oP10-FeB4: calculated and measured properties

Band gap
- calculated, WC: 0.00 eV
- calculated, DFT-HSE06: 0.00 eV
- calculated, DFT-r2SCAN: 0.00 eV
- calculated, MS2: 0.00 eV
- calculated, r²SCAN+rVV10: 0.00 eV
- calculated, SOGGA: 0.00 eV
- calculated, rev-vdW-DF2: 0.00 eV
- calculated, TPSS: 0.00 eV
- calculated, DFT-PBEsol: 0.00 eV
- calculated, M11-L: 0.00 eV
- calculated, SCAN: 0.00 eV
- calculated, DFT-PBE: 0.00 eV
- calculated, DFT (LDA): 0.00 eV
- calculated, OFR2: 0.00 eV
- measured: 0 eV (a metal, no gap)

Bulk modulus
- calculated, r²SCAN+rVV10: 286 GPa
- calculated, DFT-r2SCAN: 283 GPa
- calculated, PET-OMAD-S (machine-learned potential): 262 GPa
- calculated, DFT-PBEsol: 291 GPa
- calculated, SevenNet-0 (machine-learned potential): 199.9 GPa
- measured: 252 GPa (orthorhombic Pnnm, 300 K, single crystal X-ray diffraction in diamond anvil cell)

Volume
- calculated, DFT (LDA): 6.866 Å³/atom
- calculated, PET-MAD-S 1.6 (machine-learned potential): 7.084 Å³/atom
- calculated, SevenNet-0 (machine-learned potential): 7.173 Å³/atom
- calculated, OFR2: 7.15 Å³/atom
- calculated, DFT-PBE: 7.202 Å³/atom
- calculated, revTPSS: 7.034 Å³/atom
- calculated, RPBE: 7.249 Å³/atom
- calculated, DFT-PBEsol: 7.038 Å³/atom
- calculated, MACE-MPA-0 (machine-learned potential): 7.039 Å³/atom
- calculated, HISS: 6.925 Å³/atom
- calculated, DFT-HSE06: 7.006 Å³/atom
- calculated, SOGGA: 6.992 Å³/atom
- calculated, SevenNet-l3i5 (machine-learned potential): 7.087 Å³/atom
- calculated, DFT-r2SCAN: 7.11 Å³/atom
- measured: 7.28 Å³/atom (diffraction)